| crystal | symmetry | system | functional | remark | result | measured |
|---|---|---|---|---|---|---|
| Cu2FeAlO4 | P-3m1 | - | DFT-r2SCAN | - | volume 10.1 Å^3/atom | - |
| Ag1 Ga1 Mg2 O3 Se1 | Cm | - | DFT-PBEsol | - | frequency of the lowest Γ-point optical mode (negative values denote imaginary frequencies) 73.96 1/cm | - |
| Ni3 Sc1 Si2 | P6/mmm | lattice fixed to that of YNi₃Si₂ | AM05 | - | net spin moment 0.00 Bohr magnetons per atom | - |
| O1 Tl2 | R3̄m | - | DFT (LDA) | doubtful: the gap is so narrow that the bands may be inverted | directionally averaged hole effective mass (harmonic mean) 0.094 m0 | - |
| P2 Zn1 | Pna2₁ | P = 5 GPa | DFT-HSE06 | - | volume 18.8 Å^3/atom | P2 Zn1 (P43212) at ambient pressure: volume 19.82 Å³/atom (diffraction) |
| Ge1 Mn1 Zr1 | P6̄2m | parallel magnetic moments | DFT (LDA) | doubtful: it relaxed to a cell whose proportions differ from the given one's by over 8% | electronic DOS in a window of about ±0.2 eV centered on the Fermi energy 0.597 states/eV per atom; largest atomic spin magnetic moment 0.000 μB | - |
| Au2 Bi1 K4 P1 | Amm2 | [100] axis strained uniaxially by -1% | DFT-PBEsol | - | calculated energy band gap 0.92 eV | - |
| Fe5Ga | P4/mmm | - | DFT-r2SCAN | - | formation energy from the elements -0.04 eV/atom | - |
| L12 TiPd3 | Pm-3m | +2.4% biaxial strain in the (111) plane | DFT-r2SCAN | doubtful: the average over energy may be far from the value at the Fermi level itself, and can even change the other way | electronic DOS in a window of about ±0.2 eV centered on the Fermi energy 0.570 states/eV per atom; mean carrier speed at the Fermi energy 2.170 10⁵ m/s | - |
| Au1 Ba2 Co1 N2 | Pmmm | - | DFT-PBEsol | - | volume 19.5 Å^3/atom | - |
| Mg2MnCl6 | C2/m | spins alternating (001) planes | DFT-HSE06 | - | largest atomic spin magnetic moment 4.568 μB | - |
| Ag4 Ge3 Sr1 | P4/mmm | - | DFT-PBEsol | - | volume 20.1 Å^3/atom | - |
| Ta2Co2AlAs | Ama2 | - | DFT-PBEsol | doubtful | effective mass of electrons 2.09 m0 | - |
| Bi1 P1 W1 | I4/mmm | - | DFT-r2SCAN | doubtful: it includes the strain energy of another functional's geometry | formation energy from the elements 0.02 eV/atom | - |
| Ge1 Si13 | Cm | P = 0.5 GPa | Tersoff (force field) | - | volume 20.1 Å^3/atom | - |
| Se8 Ta1 W3 | P6̄m2 | [112̄0] axis strained uniaxially by +1% | DFT (LDA) | - | calculated energy band gap 0.00 eV | - |